Computed values

| compound | symmetry | system | method | remark | highest zone-center phonon [cm⁻¹] | experimental value |
|---|---|---|---|---|---|---|
| Ta4RuCo | I422 | - | r2SCAN | without LO-TO splitting | 308 | - |
| cubic CsCdCl3 | Pm-3m | - | PBEsol | without LO-TO splitting | 235 | - |
| Cu2GaAl | C2/m | - | HSE06 | without LO-TO splitting | 280 | - |
| Bi2Sb2SSeTe4 | Cm | +2% strain along the [001] axis, no transverse cell relaxation | r²SCAN+D3(BJ) | without LO-TO splitting | 219 | - |
| CdCrF6 | R-3 | on the lattice of ZnCrF6 | r2SCAN | without LO-TO splitting | 645 | - |
| LaRu2SiAs | I4mm | -1% (001) biaxial strain | r2SCAN | without LO-TO splitting | 384 | - |
| MgCdInBi | Pmmm | uniaxial strain ε = -0.8% along [001] | PBEsol | without LO-TO splitting | 176 | - |
| Ba3Al2Zn | P4/mmm | - | HSE06 | without LO-TO splitting | 165 | - |
| CdZn3Se3Te | P3m1 | - | Stillinger-Weber (force field) | without LO-TO splitting | 323 | - |
| Hf2SnSe4Te2 | P3m1 | - | rVV10 | without LO-TO splitting | 207 | - |
| Sb2Se2Te | R-3m | uniaxial strain ε = -1% along [11-20] | LDA | without LO-TO splitting | 193 | - |
| MoV3C4 | Pmm2 | - | PBEsol | without LO-TO splitting | 696 | - |
| Zr3AgAu5Al3 | Imm2 | - | PBEsol | without LO-TO splitting | 255 | - |
| PbLaAuSeTe2 | Cmcm | - | r2SCAN | without LO-TO splitting | 150 | - |
| F | R-3m | - | SevenNet-l3i5+D3(BJ) (machine-learned potential) | without LO-TO splitting | 975 | - |
| LaIrGa5 | P4/mmm | - | HSE03 | without LO-TO splitting | 226 | - |
| Hf2Nb4CN5 | P3m1 | - | PBEsol | without LO-TO splitting | 653 | - |
| Sc2Se3 | C2/m | - | PBEsol | without LO-TO splitting | 300 | - |
| FePt2 | Immm | - | r2SCAN | without LO-TO splitting | 216 | - |
| YAg2Si2 | I4/mmm | - | PBEsol | without LO-TO splitting | 490 | - |
| PdNiSn4 | P4/mmm | at 6 GPa | PBEsol | without LO-TO splitting | 199 | - |
| YNi3Zn2 | P6/mmm | - | HSE06 | without LO-TO splitting | 293 | - |
| NiS2 | P-3m1 | - | r²SCAN+rVV10 | without LO-TO splitting | 364 | NiS2 (Pa-3): highest zone-centre phonon = 490 cm⁻¹ (Raman) |
| Ni3CuAl4 | P4/mmm | - | optPBE-vdW | without LO-TO splitting | 347 | - |